Within r2SCAN, α-diplatinum silicide (uniaxially strained by -1% along [001]) (remark: without LO-TO splitting) is found to have an ω$_{max}$(Γ) of 336 1/cm. Within r2SCAN, Mg2STe in I-42d (remark: without LO-TO splitting) is found to have an ω$_{max}$(Γ) of 330 1/cm. Ba4Tl3InP4 in Cm was studied in PBEsol (remark: without LO-TO splitting), where its ω$_{max}$(Γ) equals 238 1/cm. MnIn in P6/mmm was studied in HISS (remark: without LO-TO splitting), where its ω$_{max}$(Γ) equals 237 1/cm. Within r2SCAN, Ca2RhNiZn in Imm2 (at 6 GPa) (remark: without LO-TO splitting) is found to have an ω$_{max}$(Γ) of 244 1/cm. Within SevenNet-0+D3(BJ) (machine-learned potential), orthorhombic antimony(III) selenide in Pnma (-3% (010) biaxial strain, out-of-plane dimension fixed) (remark: without LO-TO splitting) is found to have an ω$_{max}$(Γ) of 198 1/cm. When Sb2Se3 (Pnma) is measured, the highest zone-centre phonon is 213 cm⁻¹ (at 300 K, by Raman spectroscopy, on a single crystal). PbSnTeSe in P2$_{1}$/m (sheared by +3.6% between the [100] and [010] axes) was studied in PET-OMat-S (machine-learned potential) (remark: without LO-TO splitting), where its ω$_{max}$(Γ) equals 121 1/cm. Within rVV10, boron bromide (BBr$_{3}$) in P6$_{3}$/m (at p = 2 GPa) (remark: without LO-TO splitting) is found to have an ω$_{max}$(Γ) of 757 1/cm. Within PBEsol, ZrIn$_{3}$ in I4/mmm (+2.4% (001) biaxial strain) (remark: without LO-TO splitting) is found to have an ω$_{max}$(Γ) of 164 1/cm. Within LDA, YCu$_{2}$Si$_{2}$ in I4/mmm (remark: without LO-TO splitting) is found to have an ω$_{max}$(Γ) of 466 1/cm. Within PET-OMat-S (machine-learned potential), Mg$_{2}$Cd$_{2}$S$_{3}$Se in P3m1 (remark: without LO-TO splitting) is found to have an ω$_{max}$(Γ) of 352 1/cm. BiGeTe$_{2}$ in R$\bar{3}$m was studied in MACE-MPA-0 (machine-learned potential) (remark: without LO-TO splitting), where its ω$_{max}$(Γ) equals 122 1/cm. Ti$_{2}$Ag in I4/mmm (uniaxially strained by +1% along [100]) was studied in r2SCAN (remark: without LO-TO splitting), where its ω$_{max}$(Γ) equals 296 1/cm. Within PBEsol, CaSnF$_{6}$ in C2/m (remark: without LO-TO splitting) is found to have an ω$_{max}$(Γ) of 609 1/cm. Within SevenNet-l3i5 (machine-learned potential), CaAg$_{2}$SnTe$_{4}$ in I$\bar{4}$2m (remark: without LO-TO splitting) is found to have an ω$_{max}$(Γ) of 181 1/cm. AlBN$_{2}$ in Pm (+2% [100] uniaxial strain, lateral dimensions fixed) was studied in LDA (remark: without LO-TO splitting), where its ω$_{max}$(Γ) equals 1374 1/cm. Mg$_{2}$YSbO$_{6}$ in R$\bar{3}$ was studied in r2SCAN (remark: without LO-TO splitting), where its ω$_{max}$(Γ) equals 702 1/cm. Within HSEsol, MgNbPt$_{2}$ in P4/mmm (remark: without LO-TO splitting) is found to have an ω$_{max}$(Γ) of 307 1/cm. Sc2GeS in P63/mmc was studied in MACE-MPA-0 (machine-learned potential) (remark: without LO-TO splitting), where its ω$_{max}$(Γ) equals 248 1/cm. Within PET-OMat-S (machine-learned potential), B20 NiSi in P213 (+2.4% uniaxial strain along [111], other dimensions held) (remark: without LO-TO splitting) is found to have an ω$_{max}$(Γ) of 355 1/cm. In the lab, NiSi (Pnma) shows a highest zone-centre phonon of 398 cm⁻¹ (film, Raman scattering at room temperature). Within PBEsol, Ag$_{5}$Si in P$\bar{6}$2m (remark: without LO-TO splitting) is found to have an ω$_{max}$(Γ) of 197 1/cm. Within r2SCAN, CaAu3B in P4mm (remark: without LO-TO splitting) is found to have an ω$_{max}$(Γ) of 486 1/cm. BaSi in Cmcm was studied in PBEsol (remark: without LO-TO splitting), where its ω$_{max}$(Γ) equals 349 1/cm. ScBiSb$_{2}$Se$_{2}$Te$_{4}$ in Pm (+1% (010) biaxial strain) was studied in PET-MAD-S 1.6+D3(BJ) (machine-learned potential) (remark: without LO-TO splitting), where its ω$_{max}$(Γ) equals 227 1/cm.